Calculated properties

Crystal, Symmetry, Case, lab value, Functional, Remark, Result
Ga₃PAs₂, "I4̄m2, tetragonal", at the lattice parameters of Al₃PAs₂, -, r2SCAN0, -, computed band gap 2.3 eV
ordered GeS₀.₄Se₀.₆, "C2/m, monoclinic", -, -, MACE-MPA-0 (machine-learned potential), -, Hill shear modulus 32.35 GPa; Hill Young's modulus EH 83.02 GPa; ν (Hill average) 0.283; polycrystalline longitudinal sound velocity 4.590 km/s; transverse acoustic velocity vT in polycrystalline form 2.524 km/s; elastic Debye temperature θD 300.2 K
zinc-blende SiGe, F-43m, -, -, optB86b-vdW, -, mean atomic volume 22 Å³ per atom
HfGeO₄, "I4̄m2, tetragonal", -, -, PBEsol, -, computed lowest direct band-gap energy E_dir 3.391 eV
α-Ga₂O₃, "R3̄c, rhombohedral", -, "a = 4.981, c = 13.433 Å (295 K, powder X-ray diffraction), density = 6.4762 g/cm³ (α (corundum type), 297 K, X-ray density)", PBEsol, -, lattice parameter a 5.006 Å; unit-cell parameter c 13.46 Å; ρ 6.394 g cm⁻³; average nearest-neighbour interatomic distance 1.932 Å; shortest bond length from O to its first coordination sphere 1.932 Å; maximum first-shell bond length around oxygen 2.081 Å
GeSiCSn, "P3m1, trigonal", -, -, PET-OMat-S (machine-learned potential), -, mean atomic volume 19 Å³ per atom
cobalt nickel oxide CoNiO₂, "P2/m, monoclinic", -, -, PBEsol, doubtful, DOS near EF (about ±0.4 eV) 0.881 states/eV per atom
ordered GaAs₀.₅Sb₀.₅, "Pmm2, orthorhombic", (001) in-plane biaxial strain of +1%, -, PBE, -, mean atomic volume 27 Å³ per atom
ordered Sn₀.₂₅Ge₀.₅Si₀.₂₅, "Cm, monoclinic", "R3m ordering, 75% unlike pairs", -, GFN1-xTB (tight binding), -, total energy with respect to the Cm configuration with 62% unlike-atom pairs 31.46 meV per atom
calcium aluminum zirconium oxide CaAl₂ZrO₆, "P4/mmm, tetragonal", at the lattice parameters of SrAl₂ZrO₆, -, r²SCAN, -, average electron effective mass 0.66 m_0
rutile HfO₂, -, -, HfO2 (phase not stated): formation enthalpy = -1147.7 kJ/mol, AM05, doubtful: it includes the strain energy of another functional's geometry, heat of formation -3.5 eV per atom
Pd3Ga2Sn2, Cm, on the lattice of Ni3Ga2Sn2, -, LDA, -, DOS near EF (about ±0.2 eV) 0.376 states/eV per atom
copper gallium aluminum telluride Cu₂GaAlTe₄, "I4̄, tetragonal", uniaxially strained by +1.2% along [100], -, MACE-MPA-0+D3(BJ) (machine-learned potential), -, total energy per atom referenced to zero strain 0.473 meV per atom; axial stress under uniaxial loading (tensile positive) 0.469 GPa
tungsten sulfide WS₂, -, "2D form, under an in-plane biaxial strain of +2%", -, WC, -, computed band gap 0.0 eV
cadmium chloride CdCl₂, -, "2D form, under an in-plane biaxial strain of +0.8%", -, LDA, -, lowest optical phonon frequency at Γ (imaginary shown as negative) 132.0 cm-1
aluminum indium antimonide Al₅InSb₆, "P31m, trigonal", (0001) in-plane biaxial strain of +2%, -, HSE06@PBE, -, computed lowest direct band-gap energy E_dir 1.167 eV